DFT results

## Pb2SnCdTe4 (space group R-3m)
DFT-PBEsol results
remark: doubtful: the gap is so narrow that the bands may be crossed or inverted
calculated bandgap energy: 0.09 eV

## C7H5P (space group Pc), at 1.5 GPa
HSE06+D3 results
calculated bandgap energy: 3.38 eV

## monoclinic HgSb2SeSCl2 (space group Cm), -1% biaxial strain in the (100) plane
DFT-HSE06 results
remark: doubtful: two programs disagree under PBEsol
calculated bandgap energy: 1.68 eV

## monoclinic Zn2Hg4SnCdTe8 (space group Cm)
SG4 results
remark: doubtful: the gap is so narrow that the bands may be crossed or inverted
calculated bandgap energy: 0.05 eV

## tetragonal Nb4P5 (space group I4/m), -1% biaxial strain in the (001) plane
DFT-r2SCAN results
calculated bandgap energy: 0.00 eV

## rhombohedral TaSnTiS6 (space group R3), +1.6% biaxial strain in the (0001) plane, other dimensions held
r2SCAN+D3(BJ) results
calculated bandgap energy: 0.00 eV

## monoclinic C6H21BN3P (space group Cc)
HSE06+D3(BJ) results
calculated bandgap energy: 6.17 eV

## rhombohedral Be2Hg3S5 (space group R3m)
TASK results
calculated bandgap energy: 0.92 eV

## triclinic GaAgP2SeS5 (space group P1)
HSE06+D3 results
calculated bandgap energy: 2.04 eV

## Ta2MoO8 (space group Cmm2), +1.6% biaxial strain in the (100) plane
PBE0@PBE results
calculated bandgap energy: 3.59 eV

## orthorhombic NiCu (space group Pmma), on the lattice of CuPt
TM results
calculated bandgap energy: 0.00 eV

## Sb2Ga2SSe5 (space group P-3m1), +1% uniaxial strain along [11-20]
HSE06+D3(BJ) results
calculated bandgap energy: 0.00 eV

## ZrNi3Ge4 (space group Pm)
optPBE-vdW results
calculated bandgap energy: 0.00 eV

## triclinic Nb4AgCu3O12 (space group P1), at 5 GPa
rMS-RPBEl results
calculated bandgap energy: 0.73 eV

## triclinic ordered Pb2Cu2Te0.5S0.5Se2 (space group P-1), +2.4% biaxial strain in the (100) plane
DFT-PBEsol results
calculated bandgap energy: 0.00 eV

## epsilon carbide (Fe3C), -2.25% biaxial strain in the (0001) plane, other dimensions held
PBEsol+DMFT results
calculated bandgap energy: 0.00 eV
expt.: unstrained Fe3C (Pnma): band gap = 0 eV (a metal, no gap)

## rhombohedral double perovskite TaBiBa2O6, +1.2% shear strain between [1-100] and [0001]
DFT-HSE06 results
calculated bandgap energy: 3.56 eV
expt.: TaBiBa2O6 (R-3): band gap = 3.2 eV (film, 40 nm, optical absorption)

## orthorhombic In5GaP3Sb3 (space group Pmm2)
DFT-r2SCAN results
calculated bandgap energy: 0.00 eV

## hexagonal NiPdCo4 (space group P-6m2)
DFT (LDA) results
calculated bandgap energy: 0.00 eV

## trigonal TaHfCN (space group P3m1)
OFR2 results
calculated bandgap energy: 0.00 eV

## monoclinic trilead tetraoxide (space group P2_1/c)
r2SCAN+rVV10 results
calculated bandgap energy: 2.43 eV
expt.: Pb3O4 (red lead, P42/mbc): band gap = 2.25 eV

## triclinic AlY3La4O12 (space group P-1)
DFT-HSE06 results
calculated bandgap energy: 5.92 eV

## MgSc4Al5 (space group P4/mmm)
DFT-HSE06 results
calculated bandgap energy: 0.00 eV

## tetragonal Ca2Ba2As2O (space group I4/mmm)
SCAN0 results
calculated bandgap energy: 2.00 eV

## monoclinic InLuCl6 (space group C2/m)
rev-vdW-DF2 results
calculated bandgap energy: 3.45 eV

## orthorhombic aluminum orthoniobate (space group Cmcm)
DFT-r2SCAN results
remark: doubtful: two programs disagree under PBEsol
calculated bandgap energy: 4.03 eV

## rhombohedral Sc2CdCs4Cl12 (space group R-3m), +3.38% shear strain between [11-20] and [1-100]
DD-r2SCANH results
calculated bandgap energy: 6.69 eV

## Pb2ZrSnO6 (space group Pm), +0.75% biaxial strain in the (001) plane
DFT-PBEsol results
calculated bandgap energy: 2.44 eV

## orthorhombic Al3Cu3Ni3NbTi2 (space group Imm2), at 20 GPa
DFT-HSE06 results
calculated bandgap energy: 0.00 eV

## Cu2CdO4 (space group I41/a), +3% biaxial strain in the (001) plane, other dimensions held
DFT-PBEsol results
remark: doubtful: two programs disagree under PBEsol
calculated bandgap energy: 0.35 eV

## monoclinic BiBa5PO2 (space group Cm)
rMS-RPBEl results
calculated bandgap energy: 1.34 eV

## Pb3CdSe4 (space group I4/mmm), at 2 GPa
DFT-HSE06 results
calculated bandgap energy: 0.34 eV